Formula & Symmetry & System & Theory & Remark & Result & experimental value \\
\hline
cadmium diarsenide & #98 & point defect Mo$_{\mathrm{Cd}}$, 1-in-16 replacement & SevenNet-l3i5+D3(BJ) (machine-learned potential) & - & substitutional energy 1.2 eV & - \\
Fe$_{2}$HfB$_{2}$ & #139 & neutral point defect O$_{\mathrm{i}}$, 40-atom host supercell, chemical potentials taken from the elemental phases & GGA-PBEsol & doubtful: two programs disagree under PBEsol & ΔE$_{f}$ 0.7 eV & - \\
TlSe-type GaInTe$_{2}$ & #140 & - & r2SCAN meta-GGA & - & E$_{form}$ -0.4 eV atom⁻¹ & - \\
ZnMgTe$_{2}$(010) slab & #33 & slab thickness = 13.3 Å & PBEsol+D3(BJ) & - & calculated smallest direct gap 2.449 eV & - \\
Pb$_{3}$MgS$_{2}$Se$_{2}$(10-10) slab & #166 & slab thickness = 4.7 Å & GGA-PBEsol & - & valence band maximum below the vacuum level 4.9 eV & - \\
Pt$_{3}$RhCa$_{2}$Si$_{4}$ & #21 & point defect Hf$_{\mathrm{Ca}}$, 1-in-6 replacement & AM05 & - & near-Fermi-level density of states (DOS, window half-width ≈ 0.4 eV) 0.405 states/eV per atom & - \\
Pd$_{2}$CaGeSi(100) slab & #107 & slab thickness = 4.2 Å & HSEsol+SOC & doubtful & near-Fermi-level density of states (DOS, window half-width ≈ 0.2 eV) 0.487 states/eV per atom & - \\
wurtzite zinc selenide & #186 & - & r2SCAN meta-GGA & - & E$_{form}$ -0.8 eV atom⁻¹ & ZnSe (stilleite, F-43m): formation enthalpy -163 kJ/mol, or -0.845 eV/atom \\
Sn$_{3}$GeSi$_{2}$ & #8 & point defect As$_{\mathrm{Sn}}$ (site 2 of 6), 1-in-18 replacement & HSE06 hybrid DFT & - & calculated largest gap near E$_{F}$ 0.245 eV; calculated E$_{LUMO}$ − E$_{HOMO}$ 0.000 eV & - \\
InCu$_{5}$ & #65 & - & HSE06 hybrid DFT & doubtful: it includes the strain energy of another functional's geometry & E$_{form}$ 0.0 eV atom⁻¹ & - \\
Al6N5P & P31m & neutral N vacancy (site 2 of 2), 36-atom cell, from the pure elements & r2SCAN meta-GGA & - & ΔE$_{f}$ 5.6 eV & - \\
Bi$_{3}$Sb$_{3}$Se$_{4}$S$_{2}$Te$_{3}$ & #1 & - & r²SCAN+D3(BJ) & - & cell volume per atom 29 Å³/atom & - \\
Nb2W6Mo3 & C2/m & (110) surface, 8.8 Å film & HSE06 hybrid DFT & doubtful: it includes the strain energy of another functional's geometry & surface formation energy 3.6 J/m^2 & - \\
CuZr$_{6}$As$_{2}$(10-10) slab & #189 & slab thickness = 6.4 Å & DFT-LDA & doubtful: it includes the strain energy of another functional's geometry & surface formation energy 1.9 J/m^2 & - \\
Cu$_{2}$MgSiS$_{2}$TeSe & #8 & - & HSE06 hybrid DFT & - & B$_{0}$ 56 GPa & - \\
ZnPt$_{4}$Hf$_{2}$Mg(10-10) slab & #166 & slab thickness = 5.2 Å & HSE06 hybrid DFT & doubtful & near-Fermi-level density of states (DOS, window half-width ≈ 0.2 eV) 0.348 states/eV per atom & - \\
InTi$_{2}$S & #160 & point defect B$_{\mathrm{S}}$, 1-in-7 replacement & HSEsol & - & near-Fermi-level density of states (DOS, window half-width ≈ 0.4 eV) 0.474 states/eV per atom & - \\
SnMgGe$_{2}$O$_{6}$ & #146 & - & GGA-PBEsol & doubtful: it includes the strain energy of another functional's geometry & E$_{form}$ -1.8 eV atom⁻¹ & - \\
Sr4ZnCdO6 & C2/m & - & AM05 & doubtful: it includes the strain energy of another functional's geometry & E$_{form}$ -2.1 eV atom⁻¹ & - \\
MnBaCO$_{3}$F$_{2}$ & #176 & point defect N$_{\mathrm{O}}$, 1-in-18 replacement & PBEsol+DMFT & - & max. long-lived d moment (PM state) 4.879 Bohr magnetons; maximum equal-time d-shell moment 4.891 Bohr magnetons & - \\
Ag$_{2}$NiCo$_{5}$ & #8 & neutral point defect V$_{\mathrm{Co}}$ (site 1 of 5), 24-atom supercell & HSE06 hybrid DFT & - & near-Fermi-level density of states (DOS, window half-width ≈ 0.4 eV) 0.265 states/eV per atom; degree of spin polarisation around E$_{F}$ -19.57 %; total magnetic moment per cell 30.65 Bohr magnetons; maximum local spin moment 2.167 Bohr magnetons & - \\
AuAg4In & P3m1 & (11-20) surface, 4.4 Å film & HSE06 hybrid DFT & - & calculated bandgap energy 0.0 eV & - \\
GeSb4Se7 & P-3m1 & - & r²SCAN+rVV10 & - & cell parameter a 4.018 Å; length of lattice vector c 22.56 Å & - \\
ZrIr7 & Fm-3m & - & HSE06 hybrid DFT & - & near-Fermi-level density of states (DOS, window half-width ≈ 0.4 eV) 0.534 states/eV per atom & - \\
titanium dioxide(001) slab & #62 & slab thickness = 13.6 Å & r2SCAN meta-GGA & - & valence band maximum below the vacuum level 6.9 eV & TiO2 (P42/mnm): ionisation energy 7.57 eV (single crystal, (001) face, UPS work function plus XPS valence-band edge) \\
Ga$_{2}$SSe$_{2}$ & #44 & point defect Te$_{\mathrm{Se}}$, 1-in-18 replacement & HSE06 hybrid DFT & doubtful: it includes the strain energy of another functional's geometry & substitutional energy 0.6 eV & - \\
SnNbHf(001) slab & #139 & slab thickness = 15.2 Å & DFT-LDA & - & workfunction 4.4 eV & - \\
Rb2K2OBr2 & I4/mmm & neutral K-on-Rb antisite, 35-atom cell & r2SCAN meta-GGA & - & mean outward NN displacement Δr around the defect -0.056 Å; largest host-atom relaxation distance 0.109 Å & - \\
stannite SnHgCu$_{2}$Te$_{4}$ & - & point defect Ge$_{\mathrm{Hg}}$, 1-in-4 replacement & MACE-MPA-0 (machine-learned potential) & - & substitutional energy 0.7 eV & - \\
AuPdSc$_{2}$ & #123 & neutral point defect V$_{\mathrm{Pd}}$, 32-atom supercell & GGA-PBEsol & - & near-Fermi-level density of states (DOS, window half-width ≈ 0.4 eV) 0.827 states/eV per atom & - \\
alpha-quartz germanium dioxide & #152 & - & HSE06 hybrid DFT & - & calculated largest gap near E$_{F}$ 5.486 eV; calculated E$_{LUMO}$ − E$_{HOMO}$ 5.486 eV & band gap 6.6 eV (hexagonal, quartz type) \\
SnMnCa$_{2}$Se$_{4}$ & #10 & neutral point defect O$_{\mathrm{i}}$, 32-atom host supercell, chemical potentials taken from the elemental phases & r2SCAN meta-GGA & - & ΔE$_{f}$ -1.1 eV & - \\